Calculated properties

ordered Al0.5Ga0.5N in R-3m, rhombohedral, point defect v_Ga^0, pure-element reservoirs, 28-atom supercell by DFT (LDA) (remark: doubtful: it includes the strain energy of another functional's geometry) → energy of formation 4.7 eV
W2SeTe3 in P3m1, neutral Te vacancy (site 3 of 3), 24-atom cell, from the pure elements by DFT-PBE (remark: doubtful: it includes the strain energy of another functional's geometry) → energy of formation 2.1 eV
ZnSiSb2(11-20) surface in R3m, rhombohedral, 10.7 Å thin film by DFT-PBEsol → average distance from each atom to its closest neighbor 2.551 Å, distance between the top and bottom atomic planes of the slab 9.521 Å, shortest interatomic distance 2.482 Å
ordered Rb0.5K0.5Bi2 in I-4m2, tetragonal by DFT-PBEsol → mean atomic volume 35 Å³/atom
ordered Na0.75Li0.25S(11-20) surface in P-6m2, hexagonal, 10.8 Å thin film by DFT (LDA) → ionisation energy 4.2 eV
Mo4AlCP2 in P-3m1, neutral Mo vacancy (next to 3 P), 32-atom cell, from the pure elements by PET-OMat-S (machine-learned potential) → energy of formation 1.5 eV
Ga3Al2Sb5 in R3m, (11-20) surface, 4.4 Å film by DFT-PBE → ionisation energy 4.9 eV
Pt(001) surface, 7.9 Å thin film by MEAM (force field) → surface energy 2.3 J/m2 [expt.: Pt (Fm-3m): mean surface energy = 2.28 J/m² (solid at melting point)]
As, point defect Se_As in a sheet, biaxially strained in plane by +2%, doped at 1 in 32 by MACE-MPA-0 (machine-learned potential) → ΔE_sub 0.1 eV
ordered InGa0.5Al0.5Se3 in Cm, monoclinic, atomically thin sheet, 2-layer by HSE06@PBE → calculated minimum direct band gap 1.827 eV
ordered Hg0.5Zn0.5Se0.5Te0.25S0.25 in R3m, rhombohedral by DFT-PBE → density 6.375 g/cc, average distance from each atom to its closest neighbor 2.535 Å, lattice parameter a 4.279 Å, length of lattice vector c 41.87 Å, average nearest-neighbor distance around Te (CN = 4) 2.689 Å, average nearest-neighbor distance around S (CN = 4) 2.548 Å
NiBr2 in R-3m, rhombohedral, atomically thin sheet, 3-layer by HSE03 → net magnetization 0.7 Bohr magnetons per atom
Hf5ZrTiN7 in R3m, rhombohedral by PET-OMat-S (machine-learned potential) → ΔEf -1.8 eV atom⁻¹
HfTiNbVO8 in Cm by PBE+rVV10L (remark: doubtful: it includes the strain energy of another functional's geometry) → ΔH_mix relative to HfTiV2O8 (Cm) and HfTiNb2O8 (Cm) -30.89 meV per atom
Cu in Fm-3m, neutral H interstitial, 27-atom cell, from the pure elements by DFT (r2SCAN) → energy of formation 0.5 eV
Ba2TiSnO6 in Fm-3m, cubic, point defect v_Ba^0, cell size N_atoms = 30 by DFT-PBE (remark: doubtful: the moment doesn't fit the electron count, so bands are partly filled on this k-mesh) → total magnetic moment per cell 1.897 μ_B, maximum spin magnetic moment on a single atom 0.164 μ_B
ordered Ge0.5Si0.5O2 in C2/m, monoclinic by PBEsol+D3(BJ) → calculated minimum direct band gap 4.086 eV
CdInAlO4 in R3m, (11-20) surface, 8.4 Å film by SevenNet-0+D3(BJ) (machine-learned potential) → surface energy 1.0 J/m2
TiCu2Al(110) surface in P4mm, tetragonal, 6.2 Å thin film by DFT (r2SCAN) → DOS within ~0.2 eV of EF 0.688 states/eV per atom
BaTiO3 in Pm-3m, Nb substituting for Ti, 1 in 8 by PW91 (remark: doubtful: it includes the strain energy of another functional's geometry) → ΔE_sub 0.9 eV
GeNiSi in F-43m by DFT-PBEsol → DOS within ~0.2 eV of EF 0.342 states/eV per atom, mean Fermi speed 7.716 10⁵ m/s
SrTiNi2Sb2 in R3m, (11-20) surface, 6.5 Å film by MACE-MPA-0 (machine-learned potential) → surface energy 1.0 J/m2
Cu3AgO2 in R-3m, rhombohedral by DFT (r2SCAN) → me* 1.00 m_e
BiSb(11-20) surface in R3m, rhombohedral, 8.9 Å thin film by HSEsol → calculated minimum direct band gap 0.587 eV
fluorite-type CoSi2 in Fm-3m, (111) surface, 12.2 Å film by DFT-PBEsol → calculated electronic band gap 0.0 eV
SnC in P6_3mc, hexagonal, point defect v_C^0 (site 2 of 2), supercell size: 32 atoms, chemical potential limit: C-rich by DFT (r2SCAN) → energy of formation 0.8 eV
Al4SnO8 in C2/m, monoclinic, point defect N_O (next to 4 Al), site fraction 1/24 by HSE06@PBE → calculated largest energy gap near the Fermi level 2.860 eV, calculated HOMO-LUMO gap 1.970 eV, total magnetic moment per cell 1 μ_B, maximum spin magnetic moment on a single atom 0.222 μ_B
CaCuP(11-20) surface in P6_3/mmc, hexagonal, 4.0 Å thin film by optB88-vdW → calculated electronic band gap 1.1 eV [expt.: CaCuP (hexagonal, planar Cu-P sheets, P63/mmc): optical gap = 2.5 eV (film, optical transmission and reflection)]
Ge4InBiSb2Te10 in Pm, monoclinic by MACE-MPA-0 (machine-learned potential) → maximum zone-centre phonon frequency ω_max of the modelled cell 154.1 cm⁻¹
GaSe, point defect Pb_Ga in a sheet, biaxially strained in plane by +2%, doped at 1 in 18 by DFT-PBE → work function Φ 4.5 eV
IrNiSi2(100) surface in Pmn2_1, orthorhombic, 12.2 Å thin film by MACE-MPA-0 (machine-learned potential) → surface energy 1.9 J/m2
Mg2BrCl3 in C2/m, sheet, 2 layers by PBE+D3(BJ) → calculated electronic band gap 5.5 eV